DFT results

Task: estimate the GGA-PBE result for HfO₈SiTiZr (I4̄m2) (biaxial ε_∥ = +1.6%, (001) plane).
Answer: strain energy 5.817 meV/atom and mean in-plane normal stress in the tension-positive convention 5.095 GPa

Task: estimate the AM05 result for NiAs-type ScTe (P63/mmc) (+3% biaxial strain in the (0001) plane, other dimensions held).
Answer: calculated VBM–CBM gap 0.00 eV

Q: What does r²SCAN give for Si₇Sn₃ (R3m) (biaxial ε_∥ = -0.8%, (0001) plane)?
A: The strain perpendicular to the (0001) plane is 0.341 %.

Q: What does AM05 give for AlBiS₃ (P2₁/m)?
A: The electron effective mass is 0.40 m₀.

Q: What does GGA-PBE give for rock-salt SSc (remark: without LO-TO splitting)?
A: The maximum zone-center phonon frequency (no LO-TO splitting) is 303 cm-1.

Q: What does GGA-PBE give for MoW (Cmmm) (biaxial ε_∥ = -0.75%, (010) plane)?
A: The lowest optical phonon frequency at Γ (imaginary shown as negative) is 146.2 cm-1.

Q: What does GGA-PBEsol give for InHgO (Cmme)?
A: The density of electronic states g(E) within roughly 0.4 eV on either side of the Fermi level is 0.351 states/eV per atom and the frequency of the highest optical mode at Γ in the computed cell is 451.1 cm-1.

Q: What does GGA-PBE give for Hf2ZrNbO8 (P-4m2) (-0.75% uniaxial strain along [110])?
A: The calculated VBM–CBM gap is 0.00 eV.

Task: estimate the GGA-PBE result for a sheet of W2Se3Te (+2.25% uniaxial strain in its plane, at right angles to a shortest lattice vector).
Answer: strain energy 5.145 meV/atom and uniaxial membrane stress (negative in compression) 2.220 N/m

Q: What does DFT-LDA give for CaClF (P4/nmm) (remark: doubtful)?
A: The direction-averaged hole mass m_h (harmonic mean) is 1.307 m₀.

Task: estimate the GGA-PBE result for a sheet of LuLaTe6 (+1.5% biaxial strain in its plane) (remark: doubtful).
Answer: WF 5.10 eV

Task: estimate the GGA-PBEsol result for CdSe₂Zn (R3m).
Answer: volume 25.2 Å^3/atom

Task: estimate the MACE-MPA-0 (machine-learned potential) result for Ge₂N₂O (Cmc2₁).
Answer: volume 14.2 Å^3/atom
Measurements on it find a volume of 13.68 Å³/atom (diffraction).

Q: What does DFT-LDA give for Al₂O₆SrZr (R32)?
A: The ΔE_f is -3.47 eV per atom.

Task: estimate the GGA-PBE result for Cd₂SSe (P4̄m2).
Answer: elastic stiffness c33 61.18 GPa, elastic stiffness c44 23.11 GPa, ν_H 0.353, v_L (polycrystal) 3.759 km/s, v_t (polycrystal) 1.790 km/s and θ_D from the mean sound velocity 197.6 K

Q: What does GGA-PBE give for Ge3P4 (P63/m) (remark: without LO-TO splitting)?
A: The maximum zone-center phonon frequency (no LO-TO splitting) is 387 cm-1.